Simulation summary

Crystal; Space group; System; Theory; Result; lab value
Zn5HgSe6; P3m1; -; Stillinger-Weber (force field); "shear modulus (VRH average) 25.67 GPa; Young's modulus (Voigt–Reuss–Hill average) 67.65 GPa; elastic stiffness constant C11 103.0 GPa; elastic stiffness constant C12 46.18 GPa; elastic stiffness constant C13 40.69 GPa; elastic stiffness constant C33 95.80 GPa"; -
InY3Al2N6; P3m1; -; PET-OMAD-S (machine-learned potential); "shear modulus (VRH average) 33.84 GPa; Young's modulus (Voigt–Reuss–Hill average) 93.42 GPa; elastic stiffness constant C11 191.2 GPa; elastic stiffness constant C12 95.96 GPa; elastic stiffness constant C13 86.06 GPa; elastic stiffness constant C33 258.5 GPa"; -
MgCd5S3Se3; P3m1; -; PET-MAD-S 1.6 (machine-learned potential); "shear modulus (VRH average) 15.89 GPa; Young's modulus (Voigt–Reuss–Hill average) 43.39 GPa; elastic stiffness constant C11 76.64 GPa; elastic stiffness constant C12 45.83 GPa; elastic stiffness constant C13 38.58 GPa; elastic stiffness constant C33 84.82 GPa"; -
CoPt3Ge4; Pm; -; SevenNet-l3i5 (machine-learned potential); "shear modulus (VRH average) 29.17 GPa; Young's modulus (Voigt–Reuss–Hill average) 81.86 GPa; νH 0.403; vL (polycrystal) 3.839 km/s; polycrystalline shear wave velocity 1.547 km/s; Debye temperature (elastic) 207.4 K"; -
NaMgSb; P4/nmm; -; LDA; "shear modulus (VRH average) 17.13 GPa; Young's modulus (Voigt–Reuss–Hill average) 43.49 GPa; elastic stiffness constant C11 70.38 GPa; elastic stiffness constant C12 7.76 GPa; elastic stiffness constant C13 17.03 GPa"; -
Ga4SbAs3; P-43m; with the lattice vectors of In4SbAs3; PET-OMat-S (machine-learned potential); "shear modulus (VRH average) 25.04 GPa; Young's modulus (Voigt–Reuss–Hill average) 51.07 GPa; elastic stiffness constant C11 46.13 GPa; elastic stiffness constant C12 3.53 GPa; elastic stiffness constant C44 27.89 GPa; νH 0.020"; -
wurtzite GaAs; -; -; bond-order (force field); "shear modulus (VRH average) 40.87 GPa; Young's modulus (Voigt–Reuss–Hill average) 103.8 GPa; E − EZB 0.00 meV/atom; νH 0.270; hardness (Vickers, empirical estimate) 6.171 GPa; vL (polycrystal) 4.952 km/s"; GaAs (F-43m): shear modulus 48.7 GPa, Young's modulus 117 GPa, Poisson's ratio 0.25, Knoop hardness 7.5 GPa, longitudinal speed of sound 5.12 km/s
KH2PO3Se; Cm; -; PBEsol; "shear modulus (VRH average) 14.44 GPa; Young's modulus (Voigt–Reuss–Hill average) 35.96 GPa; νH 0.245; vL (polycrystal) 3.908 km/s; polycrystalline shear wave velocity 2.270 km/s"; -